Computed values

We ran GGA-PBEsol on Rh2As2SeS (P21) and found that its average volume per atom is 16.6 A^3/atom. When L21 TiCo2Ge is calculated with MS1, the average volume per atom is 12.2 A^3/atom. When Hf3TaC2N2 (P4/mmm) is calculated with r²SCAN, the average volume per atom is 11.7 A^3/atom. When HfSTe (P-3m1) is calculated with optB88-vdW, the average volume per atom is 26.5 A^3/atom. When Al4NAs2Sb (I-42m) (pressure: 0.5 GPa) is calculated with PET-OMAD-S+D3(BJ) (machine-learned potential), the average volume per atom is 19.3 A^3/atom. When TaRh2Cu (Fm-3m) is calculated with optB86b-vdW, the average volume per atom is 14.2 A^3/atom. We ran r²SCAN on Cs2NaSbSe4 (I-42m) and found that its average volume per atom is 35.9 A^3/atom. When YInGaAlN4 (Pm) is calculated with PET-OMAD-S (machine-learned potential), the average volume per atom is 13.5 A^3/atom. We ran r²SCAN on C15 NbCr2 and found that its average volume per atom is 13.8 A^3/atom. Experimentally, NbCr2 (Fd-3m) has a volume of 14.13 Å³/atom (diffraction). We ran vdW-DF2 on Bi2Te5 (C2/m) and found that its average volume per atom is 42.2 A^3/atom. When In6BAs7 (R3m) is calculated with r²SCAN+D3(BJ)-ATM, the average volume per atom is 26.2 A^3/atom. We ran MACE-MPA-0+D3(BJ) (machine-learned potential) on LuSbBr6 (C2) and found that its average volume per atom is 33.2 A^3/atom. When WO3 (Im-3) is calculated with HSE06 (remark: doubtful), the average volume per atom is 13.5 A^3/atom. When WO3 (P21/c) is measured, the volume is 13.24 Å³/atom (diffraction). When CaInSn4 (C2/m) is calculated with HISS (remark: doubtful: it relaxed to a cell whose proportions differ from the given one's by over 8%), the average volume per atom is 28.0 A^3/atom. When Mg2YSi2 (I4/mmm) is calculated with PET-MAD-S 1.6 (machine-learned potential), the average volume per atom is 20.2 A^3/atom. When Ba3In2Zn (P4/mmm) is calculated with GGA-PBEsol, the average volume per atom is 34.8 A^3/atom.